crystal	space group	system	functional	remark	result	measured
CaHgI2	R-3m	(11-20) biaxial strain, ε = +3%	r²SCAN	-	energy relative to the unstrained cell 3.768 meV/atom; mean in-plane stress, positive in tension 0.437 GPa	-
zinc-blende CdTe	F-43m	uniaxial [110] strain of +1.6%	HSE06	without LO-TO splitting	highest zone-center phonon frequency 136 cm⁻¹	unstrained CdTe (F-43m): highest zone-centre phonon = 141 cm⁻¹ (Raman scattering)